compound, symmetry, case, functional, remark, result, experiment
cubic B4PN3, P-43m, -, TPSS, doubtful: it includes the strain energy of another functional's geometry, enthalpy of mixing ΔH_mix from the F-43m end members BN and BP 481.4 meV/atom, -
tetragonal KNi2Se2, I4/mmm, "(101) surface plane, 11.1 Å film", r2SCAN, -, electronic DOS in a window of about ±0.2 eV centered on the Fermi energy 1.048 states/eV per atom, -
trigonal ordered Mg0.25Zn0.75O, P3m1, "(11-20) surface plane, 6.5 Å film", PBE+D3, -, ionisation energy 5.9 eV, -
MoP, P-6m2, "(11-20) surface, 8.0 Å film", optB88-vdW, -, computed band gap Eg 0.0 eV, "bulk MoP (P-6m2): band gap = 0 eV (a metal, no gap)"